At the PBEsol level, 4H-ZnS [P63mc] (-0.75% biaxial strain in the (0001) plane) shows a volume of 19.0 A^3/atom. As measured, unstrained ZnS (4-layer polytype, P63mc) has a volume of 19.81 Å³/atom (diffraction).

According to PBE+D3(BJ), GaBP2 [P3m1] (+0.8% biaxial strain in the (0001) plane) has a volume of 16.0 A^3/atom.

At the optB88-vdW level, In4PAs2Sb [Amm2] (+2.25% shear strain between [001] and [100]) shows a theoretical energy gap of 0.00 eV.

At the PW91 level, Co₂CuIn intermetallic [#156] shows a magnetic moment of 0.82 μB per atom.

At the GFN1-xTB (tight binding) level, SnGeSi4N8 [Pm] shows a Voigt–Reuss–Hill shear modulus of 66.70 GPa, a VRH Young's modulus of 173.8 GPa, a ν (Hill average) of 0.303, a calculated Vickers hardness (empirical relation) of 10.07 GPa and a polycrystalline longitudinal elastic wave velocity v_l of 7.474 km/s.

According to LDA, Pb₂SSe [#123] (remark: doubtful: it includes the strain energy of another functional's geometry) has a formation enthalpy of -0.55 eV/atom.

At the PBE level, aluminum scandium indium nitride (Al₆ScInN₈) [#166] shows a theoretical minimum vertical band gap of 2.186 eV.

According to PBEsol, ZrWGe2 [Immm] has an electronic DOS in a window of about ±0.2 eV centered on the Fermi energy of 0.523 states/eV per atom and an avg. Fermi velocity v_F of 5.769 10⁵ m/s.

At the SevenNet-l3i5 (machine-learned potential) level, Be₅Fe₂Al₄ intermetallic [#12] (-2.4% biaxial strain in the (001) plane) shows a volume of 11.0 A^3/atom.

At the PBEsol level, HfGe2Si3N8 [C2] (-1% biaxial strain in the (001) plane) shows a volume of 10.7 A^3/atom.

At the PBE level, lead metastannate (PbSnO₃) [#99] shows a theoretical minimum vertical band gap of 1.240 eV. Experiment gives PbSnO3 (Fd-3m) a band gap of 2.8 eV (powder, UV-vis diffuse reflectance).

At the PBE level, titanium platinum silicide (TiPtSi₂) [#11] (+1.5% biaxial strain in the (001) plane) shows a theoretical energy gap of 0.00 eV.

According to PW91, ScH₂F [#123] has a lowest q = 0 optical phonon frequency ν_opt (minus sign if imaginary) of -250.7 1/cm.

At the PBE+D3(BJ) level, 3R-MoSSe [#160] (+3% uniaxial strain along [11-20]) shows a lowest q = 0 optical phonon frequency ν_opt (minus sign if imaginary) of 203.3 1/cm.

According to PET-MAD-S 1.6 (machine-learned potential), CsBi [P21/c] (+4.5% shear strain between [001] and [010]) has a total energy per atom referenced to zero strain of 2.065 meV/atom and a shear stress component of 0.289 GPa.

At the rev-vdW-DF2 level, Sn₄C₃Ge [#160] (+2.4% biaxial strain in the (0001) plane, other dimensions held) shows an electronic DOS in a window of about ±0.2 eV centered on the Fermi energy of 0.186 states/eV per atom.

According to PBE, ScInN2 [P3m1] (+0.75% biaxial strain in the (0001) plane) has a total energy per atom referenced to zero strain of 1.109 meV/atom and a direction-averaged in-plane stress σ_ip (positive for tension) of 1.508 GPa.

At the PBEsol level, rubidium indium sulfide (RbInS₂) [#140] shows a bulk modulus of 25 GPa.

According to PBEsol, rutile cobalt difluoride has an a of 4.616 Å, a c-axis length of 3.189 Å, a crystal density of 4.738 g/cm^3, a nearest-neighbor distance averaged over all atoms of 1.980 Å, a shortest Co nearest-neighbour distance of 1.980 Å and a largest Co–ligand distance in the first coordination shell of 2.047 Å. Experiment gives it a = 4.71, c = 3.169 Å (tetragonal) and a density of 4.46 g/cm³ (298 K).

According to PBE, lithium gold copper germanide (Li₄Au₃Cu₃Ge₂) [#8] (+1.2% biaxial strain in the (010) plane) has a volume of 17.0 A^3/atom.

At the PBEsol level, potassium orthostannate (K₄SnO₄) [#2] (-1% biaxial strain in the (001) plane) (remark: doubtful) shows a harmonic mean of the directional hole effective masses of 4.149 m₀.

According to LDA, MoReSe₃Te [#156] (at 6 GPa) has an electronic DOS in a window of about ±0.2 eV centered on the Fermi energy of 0.590 states/eV per atom, a largest single-site spin moment (m_max) of 0.001 μB and a spin polarization ratio near the Fermi energy of 4.05 %.

According to WC, AlB2-type hafnium diboride (+1.5% uniaxial strain along [0001]) has an electronic DOS in a window of about ±0.2 eV centered on the Fermi energy of 0.092 states/eV per atom.

According to PBEsol+D3(BJ), zinc-blende aluminium nitride (+0.75% uniaxial strain along [111]) has a volume of 10.4 A^3/atom. When unstrained AlN (P63mc) is measured, the volume is 10.43 Å³/atom (diffraction).